Calculated properties

tetragonal LaNbO4 by PBEsol → lattice constant a 5.373 Å, lattice constant c 11.51 Å, density 5.915 g/cm³, mean distance to the nearest neighbour 1.970 Å, shortest distance from La to its first shell of neighbours 2.483 Å, longest distance from La to its first shell of neighbours 2.489 Å [experiment: LaNbO4 (monoclinic, C2/c): density 5.906 g/cm³ (powder, X-ray density, XRD unit cell)]
Al2Te3 (#146) by PBE → volume 32.7 Å³ per atom
Se2S (C2), -3% biaxial strain in the (001) plane, other dimensions held by PBE+D3(BJ) → mean distance to the nearest neighbour 2.276 Å, shortest distance from Se to its first shell of neighbours 2.276 Å, longest distance from Se to its first shell of neighbours 2.444 Å
Ba3Ge2 (P43212) by PBEsol → lowest optical phonon at the zone centre (negative if imaginary) 29.01 cm⁻¹
Th2Sn (#140) by r2SCAN+SOC → volume 31.3 Å³ per atom
wurtzite AlP (P63mc), +2% biaxial strain in the (0001) plane, other dimensions held by PBEsol (remark: without LO-TO splitting) → highest zone-center phonon frequency 411 cm⁻¹
In2PSb (#115) by PBE+D3 → elastic constant C44 30.41 GPa, Poisson's ratio (Hill average) 0.297, Vickers hardness (empirical estimate) 3.505 GPa, longitudinal speed of sound in a polycrystal 3.949 km/s, transverse speed of sound in a polycrystal 2.120 km/s, elastic Debye temperature 225.0 K
PtPd2NiSi4 (#6) by PBEsol (remark: doubtful: it includes the strain energy of another functional's geometry) → formation energy -0.63 eV per atom
HfZrSe4, 2D form, +3% uniaxial strain along the shortest lattice vector, other dimensions fixed by PET-MAD-S 1.6 (machine-learned potential) → energy relative to the unstrained cell 7.365 meV/atom, uniaxial stress, positive in tension 1.864 N/m
Mg3GeO4 (#12) by PBE+U → mean electron effective mass 0.81 electron masses
In3P2As (I-4m2) by GFN1-xTB (tight binding) → elastic constant C44 26.15 GPa, Poisson's ratio (Hill average) 0.349, Vickers hardness (empirical estimate) 3.151 GPa, longitudinal speed of sound in a polycrystal 4.278 km/s, transverse speed of sound in a polycrystal 2.058 km/s, elastic Debye temperature 229.5 K
GeSi3 (Pmn21), -1.5% biaxial strain in the (001) plane by GFN1-xTB (tight binding) → energy relative to the unstrained cell 4.106 meV/atom, mean in-plane stress, positive in tension -1.979 GPa
Cd5SeTe4 (#82), +4.5% strain along [110], no Poisson relaxation by HSE06@PBE → calculated smallest direct gap 1.186 eV [experiment: unstrained Cd5SeTe4 (alloy, F-43m): band gap 1.43 eV (photoluminescence)]
Nb2RuIrO8 (#65) by PBE → volume 11.5 Å³ per atom
CoRuCu (#156) by MACE-MPA-0 (machine-learned potential) (remark: without LO-TO splitting) → highest zone-center phonon frequency 226 cm⁻¹
BaCo2PAs (#107) by SevenNet-0 (machine-learned potential) → bulk modulus 75 GPa